First-principles data

Measurements on AgGaSe2 (I-42d) find a volume of 24.26 Å³/atom (diffraction). r2SCANh predicts that chalcopyrite AgGaSe2 (space group I-42d, #122) has a mean atomic volume of 24.8 A^3/atom.

r2SCAN predicts that ZrCoSi (space group Pnma) has an a of 6.454 Å, a lattice constant b of 3.846 Å and a lattice constant c of 7.074 Å.

r2SCAN predicts that the (100) surface of YMnSiN (space group P4/nmm) (5.4 Å film) has an electronic density of states near the Fermi level (within about 0.2 eV) of 0.494 states/eV per atom, a spin polarization near the Fermi level of -28.64 % and a largest local spin magnetic moment μ_spin of 3.249 μ_B.

rVV10 gives HfTeHI (space group R3m) a mean atomic volume of 23.3 A^3/atom.

In the lab, undoped GaTaO4 (P2/c) shows a band gap of 4.61 eV (powder, diffuse reflectance). Hartree-Fock+SOC gives C_O (next to 2 Ga and 1 Ta) in wolframite-type GaTaO4 (space group P2/c, #13) (3.12% C) a computed widest gap in the density of states around EF of 10.75 eV and a computed E_LUMO − E_HOMO of 10.75 eV.

r2SCAN-L predicts that a neutral Mg vacancy (site 3 of 3) in CaMg6VO8 (space group P4/mmm) (32-atom cell) has a cell spin magnetic moment of 4 μ_B and a largest local spin magnetic moment μ_spin of 1.806 μ_B.

PBEsol predicts that Sc substituting for Ba in BaSrHfZrO6 (space group P21) (1 in 4) has an a of 5.833 Å, a lattice constant b of 5.797 Å, a lattice constant c of 8.194 Å and a ΔV/V (per-atom volumes) of -1.353 %.

PBEsol gives Mo_Ge in Mg2GeO4 (space group I41/amd, #141) (1 in 4) a cell spin magnetic moment of 1.959 μ_B and a largest local spin magnetic moment μ_spin of 1.514 μ_B.

LDA predicts that SrCaNH (space group Imma, #74) has a ΔEf of -0.95 eV atom⁻¹.

r2SCAN gives the Ru3CoNi2(010) surface (space group Cm, #8) (7.8 Å film) (remark: doubtful: it includes the strain energy of another functional's geometry) a surface formation energy of 2.59 J m⁻².

HISS gives Mg8Ag8Zn15Ga (space group I-4m2, #119) an electronic density of states near the Fermi level (within about 0.4 eV) of 0.221 states/eV per atom.

BLYP predicts that TiRh2Co (space group C2/m, #12) has an electronic density of states near the Fermi level (within about 0.4 eV) of 1.097 states/eV per atom and a largest local spin magnetic moment μ_spin of 0.001 μ_B.